Ca₂VO₃ (Immm) / PBEsol / elastic Debye temperature 664.4 K
bismuth oxyselenide (Immm) / PBEsol / hole mass (harmonic mean over directions) 0.746 m_e [experimental value: Bi2O2Se (I4/mmm): hole mass 0.3 m_e (single crystal, transverse, ARPES)]
Ti2CuAl9 (P-3m1) / EAM (force field) / lowest optical phonon at the zone centre (negative if imaginary) 87.39 cm⁻¹
Be₂HgZnSe₄ (Cm) / r²SCAN (remark: without LO-TO splitting) / highest zone-center phonon 511 cm-1
CdHg₂Zn₂Se₅ (R3m) / HISS+SOC / electron effective mass 0.09 m_e
Y3LuZr2P6 (Amm2) / PBEsol (remark: doubtful: it relaxed to a cell whose proportions differ from the given one's by over 8%) / density of states within about 0.4 eV of the Fermi level 0.271 states/eV per atom / shear modulus (Hill average) 73.52 GPa / Young's modulus (Hill average) 180.2 GPa / highest zone-centre vibration of the computed cell 338.9 cm⁻¹ / energy of mixing from Y2ZrP3 and Lu2ZrP3 in the I4/mmm structure 3.238 meV/atom / Poisson's ratio (Hill average) 0.226
AuGaSe₂O₈ (C2/m) / HSE12s (remark: doubtful) / hole mass (harmonic mean over directions) 5.421 m_e
WRuIr₂ (Amm2) / PBEsol / formation energy -0.34 eV/atom
dicalcium cuprate (Immm), ε_[100] = -1%, uniaxial / PBEsol+DMFT / largest lasting moment of a d shell in the paramagnet 0.751 μB / largest instantaneous moment of a d shell 0.905 μB
FeSi-type PtAl, ε_[111] = +2.4%, uniaxial / r²SCAN / lowest optical phonon at the zone centre (negative if imaginary) 94.61 cm⁻¹
BaMg₂Sb₂ (C2/c) / revTPSS (remark: doubtful: it includes the strain energy of another functional's geometry) / energy relative to the I4/mmm structure 60.44 meV/atom
AuGeAs₂ (C2/m), -0.75% equibiaxial strain in (010) / r²SCAN / volume 20.0 Å³/atom
bismuth orthophosphate (Cmcm) / PBEsol (remark: without LO-TO splitting) / highest zone-center phonon 1027 cm-1 [experimental value: BiPO4 (P21/c): highest zone-centre phonon 1076 cm⁻¹ (FTIR of powder)]
MnNi₂CuN (P4/mmm) / HSE06 (remark: not the ground state) / bulk modulus 153 GPa
ZrNbVW (F-43m) / PBEsol (remark: without LO-TO splitting) / highest zone-center phonon 222 cm-1
KSnHI₂ (P2₁/m) / rVV10 / shear modulus (Hill average) 7.56 GPa / Young's modulus (Hill average) 19.04 GPa / Poisson's ratio (Hill average) 0.260
ordered ZnSe₀.₄Te₀.₆ (I4̄m2) / r²SCAN / formation energy -0.65 eV/atom
Hg₂Zn₄S₃Se₃ (P3m1), ε_[0001] = -1%, uniaxial / PET-OMAD-S (machine-learned potential) / lowest optical phonon at the zone centre (negative if imaginary) 20.68 cm⁻¹
CdCo₃O₄ (R3̄m) / PET-OMat-S (machine-learned potential) (remark: not the ground state) / lowest optical phonon at the zone centre (negative if imaginary) 82.25 cm⁻¹
NbV₂ (Fd3̄m) / HSE06 / volume 14.8 Å³/atom
YPt₂Al₃ (P6/mmm) / HSE06 / formation energy -1.16 eV/atom
VTaAl₆ (P4/mmm) / PBEsol+SOC (remark: doubtful: the average over energy may be far from the value at the Fermi level itself, and can even change the other way) / density of states within about 0.2 eV of the Fermi level 0.189 states/eV per atom
BaCuSn3 (I4mm) / r²SCAN (remark: doubtful) / density of states within about 0.4 eV of the Fermi level 0.229 states/eV per atom
TaW₃ (Immm), -2% equibiaxial strain in (001) / mBEEF / computed band gap 0.00 eV
RuPtAl₂ (Pmmm) / HSE06 / lowest optical phonon at the zone centre (negative if imaginary) 110.1 cm⁻¹
lead metatantalate (P4/mmm), ε_[001] = +1.5%, uniaxial / r²SCAN / lattice constant a 3.930 Å / lattice constant c 8.130 Å / density 8.795 g/cm³ / mean distance to the nearest neighbour 2.063 Å / shortest distance from Pb to its first shell of neighbours 2.768 Å / longest distance from Pb to its first shell of neighbours 2.779 Å
CuAgAl₂O₄ (I4̄) / HISS / volume 11.8 Å³/atom
VNb₂CN₂ (Amm2) / HSE06 / computed band gap 0.00 eV
YScPt (P4/nmm) / PBEsol / computed band gap 0.00 eV
V₄CN₃ (Pmm2) / MACE-MPA-0 (machine-learned potential) / shear modulus (Hill average) 128.2 GPa / Young's modulus (Hill average) 339.5 GPa / Poisson's ratio (Hill average) 0.325 / longitudinal speed of sound in a polycrystal 9.083 km/s / transverse speed of sound in a polycrystal 4.627 km/s / elastic Debye temperature 743.7 K
CaAg₂In (Fm3̄m), in the YAg₂In lattice / HISS / computed band gap 0.00 eV
Al₃Co₂ (P3̄m1) / AM05 / elastic constant C33 314.9 GPa / elastic constant C44 83.30 GPa / Poisson's ratio (Hill average) 0.258 / longitudinal speed of sound in a polycrystal 7.291 km/s / transverse speed of sound in a polycrystal 4.163 km/s / elastic Debye temperature 580.2 K